DFT results

According to DSH, indium monotelluride [Cm] has a calculated electronic band gap of 1.28 eV. Experimentally, InTe (tetragonal TlSe-type, I4/mcm) has a band gap of 0.4 eV (77 K, scanning tunnelling spectroscopy).